Task: estimate the r2SCAN+rVV10 result for RuRh4Ga5 (P4/mmm).
Answer: average volume per atom 13.4 Å³ per atom

Q: What does SevenNet-0 (machine-learned potential) give for CdGeSe2 (P4/mmm)?
A: The E_f is -0.35 eV per atom.

Task: estimate the SevenNet-l3i5 (machine-learned potential) result for Ti2Rh4Ni2B (I4/mmm).
Answer: average volume per atom 13.1 Å³ per atom

When BP (F-43m) is measured, the volume is 11.68 Å³/atom (diffraction).
Q: What does HSE06 hybrid DFT give for wurtzite boron phosphide?
A: The average volume per atom is 11.6 Å³ per atom.

Q: What does optB88-vdW give for TiMoNiAl (F-43m)?
A: The elastic stiffness c44 is 54.65 GPa, the Poisson's ratio νH in the Hill approximation is 0.354, the aggregate compressional wave velocity VP is 5.885 km/s, the transverse wave speed cT in a polycrystalline solid is 2.800 km/s and the ΘD (elastic) is 387.5 K.

Task: estimate the DFT (PBEsol) result for BaCa8As2P4 (P1).
Answer: ρ_calc 2.920 g/cm³, avg. NN distance rNN 2.867 Å, cell length a 8.147 Å, lattice parameter b 8.156 Å, lattice parameter c 8.617 Å and mean interatomic distance between arsenic and its 7 nearest neighbouring atoms 3.046 Å

Task: estimate the PET-OMAD-S (machine-learned potential) result for Sn2Si3Ge5 (R3m) (+1.5% shear strain between [0001] and [1-100]).
Answer: strain energy Es 0.459 meV/atom and τ 0.391 GPa

Q: What does MACE-MPA-0 (machine-learned potential) give for IrCu (Pm-3m)?
A: The VRH shear modulus G is 65.76 GPa, the modulus of elasticity (Hill average) is 180.1 GPa, the elastic stiffness c11 is 250.8 GPa, the elastic stiffness c12 is 219.1 GPa, the elastic stiffness c44 is 151.6 GPa and the Poisson's ratio νH in the Hill approximation is 0.369.